First-principles data

Q: What does DFT-r2SCAN give for AuBe2N (No. 164)?
A: The volume is 10 A^3/atom.

Task: estimate the r²SCAN+rVV10 result for Tl2Cu2SnSe4 (No. 72).
Answer: volume 25 A^3/atom

Task: estimate the DFT-r2SCAN result for PbMoO(BO3) (No. 26).
Answer: volume 13 A^3/atom

Q: What does DFT-r2SCAN give for Mo3P4 (P-6m2)?
A: The volume is 15 A^3/atom.

Experimentally, FeSb2O4 (P42/mbc) has a volume of 15.60 Å³/atom (diffraction).
Task: estimate the r²SCAN+rVV10 result for schafarzikite (FeSb2O4).
Answer: volume 15 A^3/atom

Task: estimate the PBE+U result for LiCrVF6 (No. 149).
Answer: volume 11 A^3/atom

In the lab, CrBO3 (R-3c) shows a volume of 8.59 Å³/atom (diffraction).
Q: What does DFT-HSE06 give for CrBO3 (chromium borate) (No. 167)?
A: The volume is 9 A^3/atom.

When HoAu3 (Pmmn) is measured, the volume is 19.13 Å³/atom (diffraction).
Task: estimate the DFT-r2SCAN result for HoAu3 (No. 139) (no spin).
Answer: volume 20 A^3/atom

Task: estimate the r²SCAN+rVV10 result for Cu2MnTe2 (No. 15).
Answer: volume 23 A^3/atom

Task: estimate the DFT-r2SCAN result for RhBi3 (No. 62).
Answer: volume 26 A^3/atom

Task: estimate the DFT-r2SCAN result for YPt3Ga2 (P6mm).
Answer: volume 18 A^3/atom

Task: estimate the DFT-r2SCAN result for NpV2PoO8 (No. 44).
Answer: volume 14 A^3/atom

Q: What does DFT-r2SCAN give for YZrN2 (No. 166)?
A: The volume is 13 A^3/atom.

Task: estimate the r²SCAN+rVV10 result for HoScO2Br2 (Pmma).
Answer: volume 19 A^3/atom

Task: estimate the r²SCAN+rVV10 result for (H3O)K3(HSO4)4 (P1).
Answer: volume 12 A^3/atom

Measurements on PdF4 (Fdd2) find a volume of 12.57 Å³/atom (diffraction).
Task: estimate the DFT-r2SCAN result for PdF4 (palladium tetrafluoride) (No. 88).
Answer: volume 12 A^3/atom

Task: estimate the DFT-r2SCAN result for CaRhIn (Pnma).
Answer: volume 22 A^3/atom

Q: What does DFT (LDA) give for NaCd2 (No. 227)?
A: The volume is 23 A^3/atom.

Task: estimate the r²SCAN+rVV10 result for PbPt2I6 (No. 2).
Answer: volume 37 A^3/atom

Task: estimate the r²SCAN+rVV10 result for Mn3Ni5Be8 (No. 139).
Answer: volume 9 A^3/atom

Q: What does DFT-PBE give for W4Co4B3 (No. 6)?
A: The volume is 11 A^3/atom.

Q: What does DFT-r2SCAN give for FeSiN2 (Cc)?
A: The volume is 10 A^3/atom.

Task: estimate the DFT-PBE result for K2IrAs2 (No. 38).
Answer: volume 28 A^3/atom

Task: estimate the DFT-r2SCAN result for IrCu (No. 187).
Answer: volume 13 A^3/atom

Q: What does r²SCAN+rVV10 give for Cs3Se2S (No. 189)?
A: The volume is 42 A^3/atom.

Q: What does r²SCAN+rVV10 give for Sr2RhSbO6 (P21/c)?
A: The volume is 12 A^3/atom.

Q: What does DFT-r2SCAN give for Mn2Fe2Se5 (No. 8)?
A: The volume is 25 A^3/atom.

Q: What does DFT-r2SCAN give for Y2Mn5Co12 (No. 166)?
A: The volume is 13 A^3/atom.

Q: What does DFT-r2SCAN give for LiTiFeH6 (No. 216)?
A: The volume is 6 A^3/atom.

Q: What does DFT-r2SCAN give for chalcopyrite CuBS2?
A: The volume is 14 A^3/atom.

Task: estimate the DFT-PBE result for Cu3TiSe3I (R3m).
Answer: volume 25 A^3/atom

Experiment gives NiSe (P63/mmc) a volume of 15.51 Å³/atom (diffraction).
Task: estimate the DFT-r2SCAN result for hexagonal NiSe (P63/mmc) (no spin).
Answer: volume 15 A^3/atom